{"compound": "CoGa2", "space_group": "P4/mmm", "system": "(001) surface, 22.8 Å film", "method": "r2SCAN", "vacuum work function [eV]": 4.26}
{"compound": "FeB-type titanium monosilicide(0 0 1)", "space_group": "No. 62", "system": "14.9 Å slab", "method": "LDA", "vacuum work function [eV]": 4.29}
{"compound": "W₃VTa₂(0 1 0)", "space_group": "No. 65", "system": "6.8 Å slab", "method": "PBE", "vacuum work function [eV]": 4.97}
{"compound": "Mg3Au", "space_group": "P63/mmc", "system": "(0001) surface, 12.9 Å film", "method": "PBE", "vacuum work function [eV]": 3.32}
{"compound": "CuAgTi₂(1 1 0)", "space_group": "No. 99", "system": "6.7 Å slab", "method": "r2SCAN+SOC", "vacuum work function [eV]": 4.34}
{"compound": "D019 YAl3", "space_group": "P63/mmc", "system": "(0001) surface, 6.8 Å film", "method": "PBEsol", "vacuum work function [eV]": 3.70}
{"compound": "tungsten dinitride (WN₂)", "space_group": "No. 194", "system": "(112̄0) face, 4.4 Å slab", "method": "PBEsol", "vacuum work function [eV]": 3.98}
{"compound": "tungsten ditelluride (WTe₂)", "space_group": "No. 31", "system": "nanosheet, 3L", "method": "r2SCAN+rVV10", "remark": "doubtful: the result may have an error that comes from the set-up or the analysis", "vacuum work function [eV]": 4.57, "experiment": "WTe2 (Pmn21): work function = 4.9 eV ((001) face, laser ARPES)"}
{"compound": "Al₆Co", "system": "thin film exposing the (001) face, ~13 Å thick", "method": "optB86b-vdW", "vacuum work function [eV]": 4.16}
{"compound": "TaGeSi(0001)", "space_group": "No. 153", "system": "6.7 Å slab", "method": "PBEsol", "vacuum work function [eV]": 4.32}
{"compound": "NiRu₂(112̄0)", "space_group": "No. 164", "system": "5.3 Å slab", "method": "PBEsol", "vacuum work function [eV]": 4.62}
{"compound": "body-centered cubic molybdenum(1 1 1)", "system": "7.3 Å slab", "method": "PBE", "vacuum work function [eV]": 4.09, "experiment": "work function = 4.55 eV (bcc, single crystal, (111) face)"}
{"compound": "AlZnPd(1 1 0)", "space_group": "No. 216", "system": "10.4 Å slab", "method": "PBEsol", "vacuum work function [eV]": 4.37}
{"compound": "Co2CuAl", "system": "(001) film, about 8 Å thick (on the ordered crystal's own axes), with Zn for the outermost Al", "method": "r2SCAN", "vacuum work function [eV]": 4.73}
{"compound": "Ti₂CN(101̄0)", "space_group": "No. 166", "system": "4.3 Å slab", "method": "rev-vdW-DF2", "vacuum work function [eV]": 4.52}
{"compound": "FeCrNb₂(1 1 0)", "space_group": "No. 123", "system": "8.6 Å slab", "method": "PBE", "vacuum work function [eV]": 4.35}